First-principles data

* W3Pd3Si2Ge (P-6): DFT (PBEsol) density 12.77 g/cm³, mean distance to the nearest neighbour 2.447 Å, lattice constant a 6.216 Å, lattice constant c 3.885 Å, mean distance from Ge to its 3 nearest neighbours 2.363 Å, mean distance from Si to its 3 nearest neighbours 2.429 Å
* HfZrCN (Pmn2_1): DFT (PBEsol) density of states within about 0.2 eV of the Fermi level 0.354 states/eV per atom
* CrSb2 (Pnnm): DFT (PBE) (remark: not the ground state) density of states within about 0.4 eV of the Fermi level 0.474 states/eV per atom, spin polarisation near the Fermi level -8.20 %, largest spin moment on one atom 2.832 μB [observed: ordered moment 1.9 μB (orthorhombic marcasite, for Cr, neutron diffraction)]
* Ti2RuAl (P4/mmm), (110) face, film thickness 4.4 Å: DFT (PBEsol) density of states within about 0.2 eV of the Fermi level 1.448 states/eV per atom
* L12 MnNi3 (Pm-3m), (111) face, film thickness 4.0 Å: DFT (PBE) (remark: doubtful: it includes the strain energy of another functional's geometry) surface energy 2.29 J/m²
* BiAsSeTe2 (R3m), two-dimensional structure, 1-layer: r2SCAN meta-GGA (remark: doubtful) ionization potential 5.24 eV
* Fe2P-type Pt2Ge (P-62m), (10-10) face, film thickness 11.8 Å: DFT (PBEsol) density of states within about 0.2 eV of the Fermi level 0.315 states/eV per atom
* GeBi2Te4 (R-3m), two-dimensional structure, 1-layer: rVV10 ionization potential 5.38 eV
* FeCoNi (Imm2): DFT (PBE) net magnetic moment 1.61 μB per atom [observed: Fe0.3333Co0.3333Ni0.3333 (alloy, Fm-3m): saturation moment per atom 1.7 μB (5 K, SQUID magnetometry)]
* ZrAlC2 (P4/mmm), (110) face, film thickness 4.6 Å: DFT (PBEsol) density of states within about 0.2 eV of the Fermi level 0.387 states/eV per atom
* orthorhombic PtSi (Pnma): DFT (PBEsol) density of states within about 0.4 eV of the Fermi level 0.235 states/eV per atom
* Pt2Se3Te (P-3m1), neutral Se vacancy (VSe) (site 2 of 3), 36-atom supercell, referenced to the pure elements: PET-OMAD-S (machine-learned potential) (remark: doubtful: it includes the strain energy of another functional's geometry) formation energy 1.99 eV
* cadmium tin diphosphide (CdSnP2) (R3m), (11-20) face, film thickness 4.2 Å: DFT (PBE) electron affinity 4.18 eV [observed: CdSnP2 (chalcopyrite, I-42d): electron affinity 4.41 eV]
* wurtzite-derived β-copper(I) gallium oxide, (100) face, film thickness 10.7 Å: r2SCAN meta-GGA electron affinity 4.59 eV
* NaLiTaNbS6 (R3): PET-OMat-S (machine-learned potential) (remark: doubtful: the cell is unstable against strain in DFT) elastic constant C11 79.82 GPa, elastic constant C12 35.74 GPa, elastic constant C13 28.06 GPa, elastic constant C33 67.96 GPa, elastic constant C44 0.81 GPa
* ZrMoP (P-62m), (10-10) face, film thickness 17.9 Å: DFT (PBEsol) density of states within about 0.2 eV of the Fermi level 0.515 states/eV per atom
* Hf6NiSb2 (P31m), neutral Sb vacancy (VSb), 27-atom supercell, referenced to the pure elements: PET-OMat-S (machine-learned potential) formation energy 3.34 eV
* hcp zinc metal, (10-11) face, film thickness 8.3 Å: MS2 (remark: doubtful: it includes the strain energy of another functional's geometry) surface energy 0.94 J/m² [observed: Zn (P63/mmc): mean surface energy 0.83 J/m² (solid-vapor, at the melting point)]
* zirconium(III) chloride (ZrCl3) (P6_3/mcm), substitutional S impurity at the Cl site (SCl), 1/18 substitution: r2SCAN meta-GGA (remark: doubtful: it includes the strain energy of another functional's geometry) substitution energy 0.32 eV
* YNi2Si2 (I4/mmm), (100) face, film thickness 3.9 Å: DFT (PBE) (remark: doubtful: it includes the strain energy of another functional's geometry) surface energy 1.79 J/m²
* zirconium nickel stannide (ZrNiSn) (I-4m2), substitutional Al impurity at the Sn site (AlSn), doped at 1 in 8, biaxially strained by -1% in the (001) plane: DFT (PBEsol) substitution energy 1.08 eV
* chalcopyrite cadmium silicon diarsenide: r2SCAN meta-GGA lattice constant a 5.924 Å, lattice constant c 10.93 Å [observed: a = 5.884, c = 10.882 Å (chalcopyrite, 298 K)]
* FePO3 (R3m), neutral P vacancy (VP), 40 atoms/cell: DFT-LDA calculated widest gap near the Fermi level 0.364 eV, calculated gap between filled and empty levels 0.000 eV
* HfTiW2O8 (P1): MACE-MPA-0 (machine-learned potential) transverse speed of sound in a polycrystal 2.609 km/s, elastic Debye temperature 388.9 K
* Al5PAs4 (R3m), neutral As antisite on the Al site (AsAl) (site 2 of 5), 40 atoms/cell: DFT (PBEsol) mean outward shift of the defect site's first shell of neighbours 0.111 Å, largest shift of a host atom 0.125 Å
* Li2SbNbO6 (R-3): DFT-LDA calculated widest gap near the Fermi level 2.773 eV, calculated gap between filled and empty levels 2.773 eV
* Nb2C, (10-10) film, about 11 Å thick, with Ti for the outermost Nb: DFT (PBE) calculated band gap 0.00 eV
* Al3GaSb3Bi (Pmm2): WC calculated widest gap near the Fermi level 0.499 eV, calculated gap between filled and empty levels 0.499 eV
* WGeSi (P4/mmm), substitutional Sn impurity at the Ge site (SnGe), 1/8 substitution: DFT (PBEsol) substitution energy 1.18 eV
* Li3Cl2I (I4/mmm): DFT-LDA (remark: doubtful: it includes the strain energy of another functional's geometry) formation energy -1.79 eV per atom
* W2Mo (I4/mmm): DFT (PBEsol) lattice constant a 3.145 Å, lattice constant c 9.438 Å, density 16.50 g/cm³, mean distance to the nearest neighbour 2.723 Å, shortest distance between two atoms 2.723 Å
* hafnium dioxide (HfO2), film with its surfaces parallel to the (100) planes, t ≈ 8 Å, outermost O atoms replaced with S: HSE06@PBE electron affinity 4.57 eV